## Cr9 Fe1 Si6 in I4/m
PBE results
volume per atom: 12.1 Å³ per atom

## N3 Nb2 Zr1 in Immm
BLYP results
volume per atom: 11.8 Å³ per atom

## PCl3 in R-3, at 1 GPa
r²SCAN+D3(BJ) results
volume per atom: 26.2 Å³ per atom

## Ni1 Ru1 Si4 in R3̄m, P = 12 GPa
r2SCAN results
volume per atom: 13.1 Å³ per atom

## FeAlO3 in R32
MACE-MPA-0 (machine-learned potential) results
remark: not the ground state
volume per atom: 9.7 Å³ per atom
lab value: FeAlO3 (Pna21): volume 9.85 Å³/atom (298 K, diffraction)

## Hg2 Se1 Te1 in P3m1, P = 8 GPa
Stillinger-Weber (force field) results
volume per atom: 26.7 Å³ per atom

## Ir2 Ta1 V1 in P4/mmm
PBEsol results
volume per atom: 14.5 Å³ per atom

## NiSi2 in Fm-3m, +1.5% biaxial strain in the (001) plane
r2SCAN results
volume per atom: 13.1 Å³ per atom
lab value: unstrained NiSi2 (Fm-3m): volume 13.17 Å³/atom (diffraction)

## Ba2 Fe1 O6 Ta1 in P4/mmm
PBEsol results
volume per atom: 13.1 Å³ per atom

## CdCl2 in R-3m, +1% biaxial strain in the (0001) plane
PBE+D3(BJ) results
volume per atom: 25.4 Å³ per atom
lab value: unstrained CdCl2 (R-3m): volume 24.94 Å³/atom (diffraction)

## N3 Nb2 V1 in P6̄m2
PBE results
volume per atom: 10.3 Å³ per atom

## K3 Na1 O6 Te2 in P3̄, -2.4% biaxial strain parallel to (0001)
PBEsol results
volume per atom: 17.3 Å³ per atom

## Pb2SSe in R-3m
PET-MAD-S 1.6 (machine-learned potential) results
volume per atom: 28.1 Å³ per atom

## BiSbCl in Cm
LDA results
volume per atom: 29.6 Å³ per atom

## cubic perovskite SrHfO₃
SevenNet-l3i5 (machine-learned potential) results
volume per atom: 14.2 Å³ per atom

## Hf3Zr2N5 in R-3m
r2SCAN results
volume per atom: 11.7 Å³ per atom